tetragonal Sr2PbSnO (P4/mmm, no. 123); r2SCAN; G_Hill: 28.61 GPa; VRH-averaged elastic modulus E: 72.39 GPa; νH: 0.265; aggregate compressional wave velocity VP: 3.714 km/s; shear sound speed (polycrystalline): 2.099 km/s; θD from the mean sound velocity: 233.3 K
tetragonal KN3; HSE06; G_Hill: 12.36 GPa; VRH-averaged elastic modulus E: 30.96 GPa; elastic stiffness constant C11: 43.47 GPa; elastic stiffness constant C12: 16.03 GPa; elastic stiffness constant C13: 9.61 GPa; elastic stiffness constant C33: 33.35 GPa; vs expt.: C13 = 11.7 GPa (ultrasonic), C33 = 32.3 GPa (ultrasonic)
monoclinic In3Ga3STe5 (Cm, no. 8); PET-OMat-S+D3(BJ) (machine-learned potential); G_Hill: 13.26 GPa; VRH-averaged elastic modulus E: 33.25 GPa; νH: 0.254
orthorhombic Fe3Ni5 (Cmmm, no. 65); PET-OMat-S (machine-learned potential); G_Hill: 87.31 GPa; VRH-averaged elastic modulus E: 222.4 GPa; highest zone-center phonon frequency of the computed cell: 284.0 cm⁻¹; νH: 0.273; aggregate compressional wave velocity VP: 5.700 km/s; shear sound speed (polycrystalline): 3.183 km/s
tetragonal FePt4Zn (P4/mmm, no. 123); MACE-MPA-0 (machine-learned potential); G_Hill: 77.11 GPa; VRH-averaged elastic modulus E: 206.7 GPa; elastic stiffness constant C11: 361.7 GPa; elastic stiffness constant C12: 108.7 GPa; elastic stiffness constant C13: 176.2 GPa; elastic stiffness constant C33: 295.8 GPa
monoclinic Ga4Al2P3Sb3 (Cm, no. 8); PBEsol; G_Hill: 37.87 GPa; VRH-averaged elastic modulus E: 95.22 GPa; νH: 0.257; empirically estimated Vickers hardness: 5.718 GPa
monoclinic Li2BaCaBi2 (C2/m, no. 12); r2SCAN; G_Hill: 25.99 GPa; VRH-averaged elastic modulus E: 61.47 GPa; νH: 0.183; aggregate compressional wave velocity VP: 3.420 km/s; shear sound speed (polycrystalline): 2.131 km/s; θD from the mean sound velocity: 226.3 K
Ca4Pd4As3P (Fmm2); PET-OMat-S (machine-learned potential); G_Hill: 22.57 GPa; VRH-averaged elastic modulus E: 60.42 GPa; highest zone-center phonon frequency of the computed cell: 322.6 cm⁻¹; enthalpy of mixing ΔH_mix from the P-6m2 end members CaPdAs and CaPdP: 1.784 meV per atom; νH: 0.338; aggregate compressional wave velocity VP: 4.127 km/s
triclinic BaV2F12 (P1, no. 1); PET-MAD-S 1.6+D3(BJ) (machine-learned potential); G_Hill: 5.71 GPa; VRH-averaged elastic modulus E: 15.41 GPa; νH: 0.350
monoclinic RbAgAu2Se2 (C2/m, no. 12); PET-OMat-S+D3(BJ) (machine-learned potential) (remark: doubtful: it relaxed to a cell whose proportions differ from the given one's by over 8%); G_Hill: 8.71 GPa; VRH-averaged elastic modulus E: 22.39 GPa; highest zone-center phonon frequency of the computed cell: 246.9 cm⁻¹; νH: 0.285; aggregate compressional wave velocity VP: 1.976 km/s; shear sound speed (polycrystalline): 1.084 km/s
orthorhombic ZrTiWSi2 (Cmmm, no. 65); PET-OMAD-S (machine-learned potential); G_Hill: 105.0 GPa; VRH-averaged elastic modulus E: 261.5 GPa; highest zone-center phonon frequency of the computed cell: 500.4 cm⁻¹; enthalpy of mixing ΔH_mix from the P4/mbm end members Ti2WSi2 and Zr2WSi2: 22.43 meV per atom; νH: 0.245; aggregate compressional wave velocity VP: 6.198 km/s
monoclinic Nb4WAl (C2/m, no. 12); PET-OMat-S (machine-learned potential); G_Hill: 48.90 GPa; VRH-averaged elastic modulus E: 133.6 GPa; highest zone-center phonon frequency of the computed cell: 293.3 cm⁻¹; νH: 0.366; aggregate compressional wave velocity VP: 5.033 km/s; shear sound speed (polycrystalline): 2.315 km/s
monoclinic Sr5Zn2 (C2/c, no. 15); PET-OMat-S (machine-learned potential); G_Hill: 5.88 GPa; VRH-averaged elastic modulus E: 15.73 GPa; νH: 0.336; aggregate compressional wave velocity VP: 2.720 km/s; shear sound speed (polycrystalline): 1.350 km/s; θD from the mean sound velocity: 130.0 K
triclinic Pb10TeSSe8 (P-1, no. 2); PET-OMAD-S (machine-learned potential); G_Hill: 21.48 GPa; VRH-averaged elastic modulus E: 55.95 GPa; highest zone-center phonon frequency of the computed cell: 157.5 cm⁻¹; enthalpy of mixing ΔH_mix from the C2/m end members Pb5SSe4 and Pb5TeSe4: 2.968 meV per atom; νH: 0.303; aggregate compressional wave velocity VP: 3.023 km/s
rhombohedral Ir3Co2 (R-3m, no. 166); PET-OMat-S (machine-learned potential); G_Hill: 159.1 GPa; VRH-averaged elastic modulus E: 392.2 GPa; elastic stiffness constant C11: 502.7 GPa; elastic stiffness constant C12: 134.2 GPa; elastic stiffness constant C13: 115.3 GPa; elastic stiffness constant C33: 467.7 GPa
tetragonal Ti2Nb2CN3 (P4mm, no. 99); PET-OMat-S (machine-learned potential); G_Hill: 145.1 GPa; VRH-averaged elastic modulus E: 370.0 GPa; elastic stiffness constant C11: 457.1 GPa; elastic stiffness constant C12: 226.0 GPa; elastic stiffness constant C13: 140.7 GPa; elastic stiffness constant C33: 543.0 GPa
Ti4FeNi (Cmmm); EAM (force field); G_Hill: 37.53 GPa; VRH-averaged elastic modulus E: 102.2 GPa; νH: 0.361; aggregate compressional wave velocity VP: 5.578 km/s; shear sound speed (polycrystalline): 2.599 km/s; θD from the mean sound velocity: 351.4 K
orthorhombic MgNiPd3Ag4 (Imm2, no. 44); SevenNet-l3i5 (machine-learned potential); G_Hill: 33.31 GPa; VRH-averaged elastic modulus E: 90.96 GPa; highest zone-center phonon frequency of the computed cell: 232.0 cm⁻¹; enthalpy of mixing ΔH_mix from the I4/mmm end members MgPd4Ag4 and MgNi4Ag4: 19.3 meV per atom; νH: 0.365; aggregate compressional wave velocity VP: 4.077 km/s
irarsite (IrAsS) (P213, no. 198); HSE06; G_Hill: 128.7 GPa; VRH-averaged elastic modulus E: 315.4 GPa; elastic stiffness constant C11: 421.3 GPa; elastic stiffness constant C12: 76.58 GPa; elastic stiffness constant C44: 105.7 GPa; νH: 0.226
tetragonal Mg5Pd4Ni (P4/mmm, no. 123); MACE-MPA-0 (machine-learned potential) (remark: doubtful: it relaxed to a cell whose proportions differ from the given one's by over 8%); G_Hill: 35.28 GPa; VRH-averaged elastic modulus E: 93.27 GPa; elastic stiffness constant C11: 110.3 GPa; elastic stiffness constant C12: 75.80 GPa; elastic stiffness constant C13: 76.04 GPa; elastic stiffness constant C33: 108.7 GPa
tetragonal Ti2WMn3 (P4/mmm, no. 123); SevenNet-l3i5 (machine-learned potential); G_Hill: 60.97 GPa; VRH-averaged elastic modulus E: 169.3 GPa; elastic stiffness constant C11: 296.1 GPa; elastic stiffness constant C12: 239.9 GPa; elastic stiffness constant C13: 208.5 GPa; elastic stiffness constant C33: 374.5 GPa
tetragonal ordered In0.8Al0.2N (I-4m2, no. 119); MACE-MPA-0 (machine-learned potential); G_Hill: 54.68 GPa; VRH-averaged elastic modulus E: 143.6 GPa; elastic stiffness constant C11: 214.9 GPa; elastic stiffness constant C12: 55.55 GPa; elastic stiffness constant C13: 109.0 GPa; elastic stiffness constant C33: 174.4 GPa
tetragonal Ti4CuGa5 (P4/m, no. 83); PET-OMAD-S (machine-learned potential); G_Hill: 57.17 GPa; VRH-averaged elastic modulus E: 146.9 GPa; elastic stiffness constant C11: 174.9 GPa; elastic stiffness constant C12: 77.97 GPa; elastic stiffness constant C13: 87.31 GPa; elastic stiffness constant C33: 169.3 GPa
rhombohedral FeCo4Ni3 (R3m, no. 160); MEAM (force field); G_Hill: 86.13 GPa; VRH-averaged elastic modulus E: 227.4 GPa; elastic stiffness constant C11: 335.2 GPa; elastic stiffness constant C12: 146.9 GPa; elastic stiffness constant C13: 144.1 GPa; elastic stiffness constant C33: 355.9 GPa